First-principles data

Crystal & Symmetry & Case & expt. & Theory & Remark & Result \\
\hline
B2 TiRu & Pm$\bar{3}$m & - & a = 3.06 Å (CsCl type) & DFT (r2SCAN) & - & lattice parameter along the a axis 3.066 angstrom \\
tetragonal BiOBr & P4/nmm & - & - & PBE+D3 & the highest of several in any direction & ω$_{LO}$(q → 0) 502 cm^-1 \\
wurtzite ZnS & - & - & band gap 3.91 eV (2H, 2 K, gap at Gamma) & r2SCAN0 & - & theoretical minimum vertical gap between the valence and conduction bands 4.45 eV \\
CdCr$_{2}$S$_{4}$ thiospinel & - & - & a = 10.247 Å (cubic spinel, 300 K, X-ray diffraction) & r2SCAN+rVV10 & - & lattice parameter along the a axis 10.245 angstrom \\
LiIn & Fd-3m & - & a = 6.789 Å (NaTl type) & hybrid DFT (HSE06) & - & lattice parameter along the a axis 6.816 angstrom \\
beta-K2SO4-type Tl$_{2}$SeO$_{4}$ & - & - & formation enthalpy -635.8 kJ/mol (298.15 K, solubility measurements) & HSE06, corrected for spin-orbit coupling & it relaxed far from the starting structure & E$_{form}$ -0.8 eV per atom \\
Ba2GdInTe5 & Cmc21 & - & - & B3LYP & - & Gd spin moment 7.03 μB \\
beta-NaFeO2-type LiGaS$_{2}$ & - & based on the r2SCAN crystal structure & optical gap 4.02 eV (at 80 K, from a Tauc plot of absorption, on a single crystal) & HSE06 with spin-orbit coupling & - & theoretical minimum vertical gap between the valence and conduction bands 4.23 eV \\
perovskite KMgF$_{3}$ & - & - & highest zone-centre phonon 456.7 cm⁻¹ (single crystal, infrared reflectivity at room temperature) & PET-OMAD, harmonic, on a structure that the potential relaxed and DFT didn't & without LO-TO splitting & ω$_{max}$(Γ) 470 cm^-1 \\
Ba2EuSbO6 & Fm-3m & - & volume 15.29 Å³/atom (diffraction) & r2SCAN+D4 & - & average volume per atom 15 Å³ per atom \\
spinel ZnCo$_{2}$O$_{4}$ & - & - & ZnCo2O4 (Fd-3m): band gap 1.3 eV (film, x-ray photoemission and absorption with optical spectroscopy) & B3LYP & - & theoretical VBM–CBM gap 4.1 eV \\
defect chalcopyrite HgGa$_{2}$Se$_{4}$ & - & - & - & DFT (LDA) & - & average volume per atom 24 Å³ per atom \\
fluorite UO$_{2}$ & - & - & ordered moment 1.8 μB (for U, neutron diffraction) & DFT-PBEsol & - & U spin moment 1.64 μB \\
Heusler Ru2HfSn & Fm-3m & - & - & revPBE+D3 & - & average volume per atom 16 Å³ per atom \\
Co$_{2}$SiO$_{4}$ & Pnma & - & volume 10.56 Å³/atom (300 K, diffraction) & r2SCAN0 & - & average volume per atom 10 Å³ per atom \\
KEuPSe$_{4}$ & P2$_{1}$/m & - & - & revPBE & - & Eu spin moment 6.82 μB \\